Computed values

PBEsol gives Bi-IV (Cmce) (+0.8% biaxial strain in the (001) plane) a cell length a of 11.43 Å, a length of lattice vector b of 6.717 Å, a cell length c of 6.495 Å, a mass density of 11.13 g cm⁻³, an average nearest-neighbor distance ⟨dNN⟩ of 3.296 Å and a minimum first-shell distance around Bi of 3.259 Å. In experiments on Bi (Cmce), a = 4.53, c = 4.87 Å (film, 1 layer, 295 K, STM, on the paper's own axes). In experiments on unstrained Bi (phase not stated), the density is 9.8 g/cm³ (solid phase).
r2SCAN gives Ag4ScKO4 (I-4m2) a cell length a of 5.484 Å, a cell length c of 10.29 Å, a mass density of 6.218 g cm⁻³, an average nearest-neighbor distance ⟨dNN⟩ of 2.094 Å, a minimum first-shell distance around Ag of 2.083 Å and a longest Ag bond length in the first coordination shell of 2.153 Å.
PBE predicts that TiSi2O6 (C222) (under 6 GPa pressure) has a cell length a of 5.108 Å, a length of lattice vector b of 9.271 Å, a cell length c of 5.815 Å, a mass density of 2.413 g cm⁻³, an average nearest-neighbor distance ⟨dNN⟩ of 1.640 Å and a minimum first-shell distance around O of 1.615 Å.
rev-vdW-DF2 gives Ga2AsBr (R3m) (+0.5% biaxial strain in the (0001) plane) a cell length a of 4.065 Å, a cell length c of 23.86 Å, a mass density of 4.294 g cm⁻³, an average nearest-neighbor distance ⟨dNN⟩ of 2.568 Å, a minimum first-shell distance around Br of 2.761 Å and a longest Br bond length in the first coordination shell of 2.761 Å.
PBEsol predicts that cubic perovskite AlYO3 (Pm-3m) (under 20 GPa pressure) has a cell length a of 3.576 Å, a mass density of 5.949 g cm⁻³, an average nearest-neighbor distance ⟨dNN⟩ of 1.936 Å, a minimum first-shell distance around O of 1.788 Å, a longest O bond length in the first coordination shell of 1.788 Å and a volume strain εV of -7.573 %. Experiment gives AlYO3 (perovskite, Pnma) at ambient pressure a density of 5.35 g/cm³ (from unit-cell volume).
PBE+U predicts that FeMn3SiO7 (P6_3) has a cell length a of 8.077 Å and a cell length c of 4.961 Å.
PBE+D3(BJ) predicts that Bi2Sb2STe5 (Pm) (+1.5% uniaxial strain along [100]) has a cell length a of 7.498 Å, a length of lattice vector b of 4.243 Å, a cell length c of 10.20 Å, a mass density of 7.044 g cm⁻³, an average nearest-neighbor distance ⟨dNN⟩ of 2.955 Å and a minimum first-shell distance around Bi of 2.768 Å.
PBE predicts that ordered Ge0.75Si0.25 (P3m1) has a cell length a of 4.001 Å, a cell length c of 19.80 Å, a mass density of 4.465 g cm⁻³ and an average nearest-neighbor distance ⟨dNN⟩ of 2.449 Å.
PBE+D3(BJ) gives ReSTe (P-6m2) (under 4 GPa pressure) a cell length a of 3.250 Å, a cell length c of 12.33 Å, a mass density of 10.19 g cm⁻³, an average nearest-neighbor distance ⟨dNN⟩ of 2.544 Å, a minimum first-shell distance around Re of 2.388 Å and a longest Re bond length in the first coordination shell of 2.699 Å.
r2SCAN gives NbHf2VO8 (Cmm2) a cell length a of 6.690 Å, a length of lattice vector b of 6.728 Å, a cell length c of 6.269 Å, a mass density of 7.401 g cm⁻³ and an average nearest-neighbor distance ⟨dNN⟩ of 2.007 Å.
PBE gives ordered Ge0.25Si0.75O2 (C2/m) (+1.5% isotropic strain within the (100) plane) a cell length a of 8.461 Å, a length of lattice vector b of 5.582 Å, a cell length c of 4.364 Å, a mass density of 4.591 g cm⁻³, an average nearest-neighbor distance ⟨dNN⟩ of 1.804 Å and a minimum first-shell distance around Si of 1.786 Å.
PBEsol gives YNa2Se2F (Cmmm) a cell length a of 7.554 Å, a length of lattice vector b of 8.528 Å, a cell length c of 4.398 Å, a mass density of 3.655 g cm⁻³ and an average nearest-neighbor distance ⟨dNN⟩ of 2.564 Å.
rev-vdW-DF2 gives PbSi5C3Ge3 (P3m1) (at 8 GPa) a cell length a of 3.037 Å, a cell length c of 21.98 Å, a mass density of 5.689 g cm⁻³, an average nearest-neighbor distance ⟨dNN⟩ of 2.177 Å, a minimum first-shell distance around Ge of 2.399 Å and a longest Ge bond length in the first coordination shell of 2.621 Å.
PBE gives ordered In0.6Ga0.4As (Cm) (-1% isotropic strain within the (100) plane) a cell length a of 14.11 Å, a length of lattice vector b of 4.205 Å, a cell length c of 10.30 Å, a mass density of 5.326 g cm⁻³, an average nearest-neighbor distance ⟨dNN⟩ of 2.535 Å and a minimum first-shell distance around As of 2.476 Å.
PBE+U gives Ni2La3O7 (Cmcm) a cell length a of 20.24 Å, a length of lattice vector b of 5.613 Å and a cell length c of 5.469 Å. As measured, it has a = 20.551, b = 5.451, c = 5.397 Å (bilayer Ruddlesden-Popper (2222), orthorhombic, single crystal, 300 K, single-crystal XRD, on the paper's own axes).
PBEsol gives ordered Ge1.5Si1.5N4 (R3) a cell length a of 9.373 Å, a cell length c of 5.755 Å, a mass density of 4.712 g cm⁻³, an average nearest-neighbor distance ⟨dNN⟩ of 1.765 Å, a minimum first-shell distance around N of 1.734 Å and a longest N bond length in the first coordination shell of 1.857 Å.
PBE gives Ni2Ge (Pnma) a cell length a of 5.153 Å, a length of lattice vector b of 3.833 Å, a cell length c of 7.278 Å, a mass density of 8.780 g cm⁻³, an average nearest-neighbor distance ⟨dNN⟩ of 2.391 Å and a minimum first-shell distance around Ge of 2.374 Å.
PBE+D3(BJ) predicts that ordered In0.5Ga0.5S0.25Se0.75 (P3m1) has a cell length a of 3.851 Å, a cell length c of 16.17 Å, a mass density of 5.100 g cm⁻³ and an average nearest-neighbor distance ⟨dNN⟩ of 2.542 Å.
PBEsol predicts that ordered Cd0.2Zn0.8S (R3m) (+1% uniaxial strain parallel to [0001]) has a cell length a of 3.831 Å, a cell length c of 48.06 Å, a mass density of 4.357 g cm⁻³, an average nearest-neighbor distance ⟨dNN⟩ of 2.343 Å, a minimum first-shell distance around Zn of 2.320 Å and a longest Zn bond length in the first coordination shell of 2.344 Å.
PBEsol predicts that zinc-blende Sn0.5Ge0.5 has a cell length a of 6.109 Å, a mass density of 5.574 g cm⁻³, an average nearest-neighbor distance ⟨dNN⟩ of 2.645 Å, a minimum first-shell distance around Sn of 2.645 Å and a longest Sn bond length in the first coordination shell of 2.645 Å.
PBEsol gives RuZrSr2O6 (I4/m) (under 1.5 GPa pressure) a cell length a of 5.618 Å, a cell length c of 8.058 Å, a mass density of 6.054 g cm⁻³ and an average nearest-neighbor distance ⟨dNN⟩ of 2.105 Å.
PBE+D3(BJ) predicts that CuAgF4 (P2_1/c) has a cell length a of 5.078 Å, a length of lattice vector b of 5.454 Å, a cell length c of 5.730 Å, a mass density of 5.202 g cm⁻³, an average nearest-neighbor distance ⟨dNN⟩ of 1.915 Å and an angle between the a and c axes of the conventional cell of 95.41 degrees.
PBE predicts that ZnLiF3 (Cmcm) (under 8 GPa pressure) has a cell length a of 2.863 Å, a length of lattice vector b of 9.313 Å, a cell length c of 7.280 Å, a mass density of 4.425 g cm⁻³, an average nearest-neighbor distance ⟨dNN⟩ of 1.998 Å and a minimum first-shell distance around F of 1.965 Å.
LDA predicts that CuNbO3 (R-3c) (-1.2% uniaxial strain along [1-100]) has a cell length a of 5.071 Å, a cell length c of 14.20 Å, a mass density of 6.377 g cm⁻³, an average nearest-neighbor distance ⟨dNN⟩ of 1.934 Å, a minimum first-shell distance around O of 1.915 Å and a longest O bond length in the first coordination shell of 1.992 Å.